When ordered Sr0.5Ca0.5Al2PtPb in Amm2 is calculated with SevenNet-0 (machine-learned potential) (remark: doubtful: it relaxed to a cell whose proportions differ from the given one's by over 8%), the shear sound speed (polycrystalline) is 1.334 km/s and the Debye temperature from elastic constants is 156.6 K. When Rb3SbTe3 in R3m is calculated with GW (G₀W₀@r2SCAN), the theoretical energy gap is 2.22 eV. When CsScGeBr3Cl3 in P1 is calculated with PET-MAD-S 1.6 (machine-learned potential), the bulk modulus B is 15 GPa. We ran DFT (LDA) on L12 Co3Pt and found that its mean density of states in a window of roughly ±0.2 eV centred on EF is 1.272 states/eV per atom, its average electron speed at the Fermi level is 3.269 10⁵ m/s, its spin polarization ratio near the Fermi energy is -50.06 %, its Hill shear modulus is 127.0 GPa, its Hill Young's modulus EH is 327.7 GPa and its elastic constant C11 is 357.9 GPa. When Ba2CdO6Se in Fm-3m is calculated with AM05, the formation energy per atom is -1.79 eV per atom. We ran SCAN0 on the scandium thallium tin bromide ScTlSnBr6 in P312 (+0.75% uniaxial strain along [1-100]) and found that its theoretical energy gap is 4.46 eV. When Ba2STe in R3m is calculated with DFT-HSE06, the theoretical energy gap is 2.46 eV. When the calcium arsenide CaAs2 in P21/m is calculated with DFT-PBEsol (remark: doubtful: differences from other cells or methods may come from unequal k-meshes, smearings or other settings; without LO-TO splitting), the highest phonon wavenumber at q = 0 (without LO–TO splitting) is 242 cm^-1. In the lab, La2O3 (Ia-3) shows a volume of 18.62 Å³/atom (diffraction). We ran DFT-PBEsol on the lanthanum oxide La2O3 in Pbcn and found that its V/N is 16.8 Å^3/atom. When intermetallic RuPdInGa in Pmmm is calculated with PET-OMAD-S (machine-learned potential), the bulk modulus B is 165 GPa. We ran revTPSS on ordered In0.25Al0.75Sb0.5P0.5 in P3m1 (+1.5% uniaxial strain along [1-100], other dimensions held) and found that its strain energy Es is 1.726 meV per atom and its uniaxial stress (+ tensile, − compressive) is 1.543 GPa. When the indium aluminum nitride InAl2N3 in Imm2 (+3.6% biaxial strain in the (001) plane, other dimensions held) is calculated with DFT-PBEsol, the strain energy Es is 34.53 meV per atom and the mean biaxial stress (tension positive) is 12.15 GPa.